DFT results

DD-PBE0 predicts that alpha-CF4 [No. 15] (at 1 gigapascals) has a calculated smallest direct gap of 17.28 eV.

DFT-PBEsol gives TaNbCo4 [No. 164] (P-3m1-type order, 38% pairs of dissimilar atoms) an energy of formation of -0.23 eV/atom.

rev-vdW-DF2 gives WMo3SSe7 [Pm] an energy of formation of -0.70 eV/atom.

DFT-HSE06 gives Sc4Al3N7 [No. 160] a volume of 10.0 Å³/atom.

vdW-DF-cx gives Mg2IrO4 [No. 10] (remark: doubtful: it includes the strain energy of another functional's geometry) an energy of formation of -1.81 eV/atom.

DFT-r2SCAN predicts that MgY2SiSe6 [No. 148] has an energy of formation of -1.35 eV/atom.

As measured, CB4Cl6O (R3m) has a = 11.15, c = 7.586 Å (292 K, diffraction). HSE06+D3 predicts that CB4Cl6O [No. 160] has a lattice constant a of 11.22 Å, a lattice constant c of 7.609 Å, a density of 1.705 g/cm³ and a mean distance to the nearest neighbour of 1.613 Å.

As measured, V3B4 (Immm) at ambient pressure has a volume of 8.52 Å³/atom (diffraction). DFT-r2SCAN gives V3B4 [No. 71] (at 4 gigapascals) a volume of 8.3 Å³/atom.

DFT-HSE06 predicts that Cs2CrBr6 [No. 225] (ε_[110] = +3%, uniaxial) has a net moment of 0.22 μB/atom.

DFT-HSE06 gives ZrVCu2Sn4 [No. 99] an energy of formation of -0.10 eV/atom.

DFT-HSE06 predicts that MgCdSSe [No. 160] has a calculated band gap of 2.19 eV.

rev-vdW-DF2 predicts that InGa3Te2Se2 [Cm] (-1% uniaxial strain along [010]) has an energy relative to the unstrained cell of 0.594 meV/atom and a uniaxial stress, positive in tension of -0.613 GPa.